Computed values

We ran r2SCAN on PbHgMoO5 [C2/c, No. 15] and found that its volume is 16.8 Å³/atom.
We ran r2SCAN on Fe5CoB2 [C2/m] and found that its volume is 10.0 Å³/atom.
We ran r2SCAN on VMo2C2 [Cmcm, No. 63] and found that its volume is 10.8 Å³/atom.
Experiment gives EuMg2 (P63/mmc) a volume of 30.59 Å³/atom (diffraction). When EuMg2 [P6/mmm, No. 191] is calculated with PBE, the volume is 28.9 Å³/atom.